- Cs1 Te6 Zr2 (Immm, no. 71), wavelength: 633, thickness: 10: r²SCAN, for the best-conducting or the mean polarisation lowest plasmon resonance energy (max-conductivity or avg. polarization) 12.42 eV, threshold energy for interband transitions to give ε″ = 1 (most conductive or averaged polarisation) 0.84 eV
- bismuth tellurium bromide (BiTeBr) (Pnma, no. 62): HSE calculated band-gap energy 1.53 eV; vs experiment: BiTeBr (P3m1): optical gap = 0.55 eV (light polarised E parallel to c)
- Os1 Ru1 Ti2 (Fm3̄m, no. 225): r²SCAN net spin moment 0.00 μB per atom
- BaAu2Po2 (Imm2): r²SCAN+rVV10 ρ_calc 8.51 g/cm3, decomposition energy (negative if stable) 206 meV per atom, E_coh per atom 3.49 eV/atom, DOS at the Fermi level 0.07 per eV per atom
- Ba3 Cl1 I5 (Amm2, no. 38): HSE calculated band-gap energy 3.91 eV
- Ba1 Nb1 O6 Ta1 (P6̄, no. 174): PBEsol, quasi-harmonic to first order mean linear thermal expansivity at 300 K calculated with the PBEsol functional 4.7 ppm/°C, average linear thermal expansion coefficient from 300 to 1000 K calculated with PBEsol 5.6 ppm/°C, GGA-PBEsol mean Grüneisen coefficient at 300 K 0.54, α_V B_T (300 K, PBEsol) 1.12 MPa/K
- Al2 Ir1 Mg1 (P4₂/mnm, no. 136): GGA-PBE ΔE_f -0.57 eV/atom
- Y3C (C2/m): r²SCAN+rVV10 ρ_calc 4.49 g/cm3, decomposition energy (negative if stable) 54 meV per atom, E_coh per atom 5.45 eV/atom, DOS at the Fermi level 0.75 per eV per atom
- Mg1 Pd1 Sr1 (P4/nmm, no. 129), wavelength: 800, thickness: 10: GGA-PBEsol b* color value (+ yellow, − blue) 8, chroma in the L*a*b* color space 10, solar absorptance of a flat surface 33 %, visible light transmittance of a film 10 nm thick 44 %, spectral width of the hyperbolic region 0.00 eV, absolute reflectance anisotropy between polarizations at 800 nm 0 points
- Cu4 Li1 Y1 (F4̄3m, no. 216): GGA-PBEsol ρ_calc 6.67 g/cm3, DOS at the Fermi level 0.63 per eV per atom
- bismuth(V) fluoride (BiF₅) (I4/m, no. 87): HSE ion-clamped dielectric constant 2.04, lowest Γ-point optical vibrational wavenumber 65 1/cm, wavenumber of the highest vibrational mode at the Brillouin zone center with TO–LO splitting 647 1/cm
- strontium monofluorophosphate (SrPO₃F) (P2₁/c, no. 14), gap: G0W0: the Bethe-Salpeter equation (on r²SCAN's bands, from G0W0's gap) calculated energy of the lowest optically active exciton (with E_g from G0W0) 8.36 eV
- rubidium auride (RbAu) (Fm3̄m, no. 225): HSE calculated minimum direct band gap 2.64 eV
- Co1 La1 Si2 (Cmcm, no. 63): GGA-PBEsol logarithmic average phonon frequency ω_log 16.3 meV, clean-limit London penetration depth 60 nm, clean-limit coherence length 252 nm, superconducting gap variation over the Fermi surface 50 %, λ_ep⟨(ħω)²⟩ 247 meV²
- Hf1 Sb1 Te1 (Immm, no. 71): r²SCAN ΔE_f -0.73 eV/atom
- ordered Zr₀.₅Ti₀.₅O₂ (I4₁/amd, no. 141): HSE calculated minimum direct band gap 5.10 eV; vs experiment: Zr0.5Ti0.5O2 (alloy, Pbcn): band gap = 3.65 eV (diffuse reflectance at room temperature)
- Ac3 Cl3 Cu1 (Pm3̄m, no. 221): r²SCAN+rVV10 cell volume per atom 32.7 Å³ per atom
- Al1 B1 Re1 (Cmcm, no. 63): r²SCAN+rVV10 transport spin polarisation P_t (negative for minority spin) 0.0 %, √⟨v_F²⟩ 6.30 10⁵ m/s, minimum plasma energy ħω_p over all directions 2.73 eV, product of bulk resistivity and electron mean free path 16.2 10⁻¹⁶ Ω m², ρ_0λ along the optimal transport axis 10.4 10⁻¹⁶ Ω m², product of bulk resistivity and mean free path along the least favourable axis 40.5 10⁻¹⁶ Ω m²
- LiSrInF6 (P-31c), temperature: 300: Boltzmann equation in PET-MAD, on a structure that the potential relaxed and DFT didn't average κ_L at 300 K (MLIP, BTE) 2.09 W m-1 K-1, largest principal value of the lattice thermal conductivity tensor at 300 K (machine learning interatomic potential, phonon BTE) 2.13 W m-1 K-1, lattice thermal conductivity along the least conductive direction at 300 K (BTE, machine-learned potential) 2.06 W m-1 K-1, MLIP-based Boltzmann-transport lattice thermal conductivity anisotropy (highest/lowest direction) at 300 K 1.03, isotopically pure mean κ_L at 300 K (MLIP, BTE) 2.09 W m-1 K-1, average fractional linewidth Γ/ω at T = 300 K from the phonon BTE with an ML potential 6.4 %
- ordered Mg₀.₇₅Zn₀.₂₅O (I4/mmm, no. 139), gap: HSE06, wavelength: 589, thickness: 500: r²SCAN with independent particles and HSE06's gap, at 589 nm refractive index n at 589 nm (below the direct band gap) 1.81, birefringence at 589 nm (if below the direct band gap) 0.015
- P4 Rh6 Sc1 (P6̄m2, no. 187): GGA-PBE cell volume per atom 14.1 Å³ per atom
- rhombohedral PrOF: r²SCAN+rVV10 ρ_calc 6.39 g/cm3, decomposition energy (negative if stable) -54 meV per atom; vs experiment: PrOF (phase not stated): density = 6.4 g/cm³
- antifluorite dipotassium selenide (Fm3̄m, no. 225): r²SCAN with independent particles and HSE06's gap, at long wavelengths long-wavelength birefringence in the independent-particle approximation 0.000, static refractive index in the independent-particle approximation 1.80
- Ca2 F5 O1 Y1 (P3m1, no. 156): HSE calculated band-gap energy 7.32 eV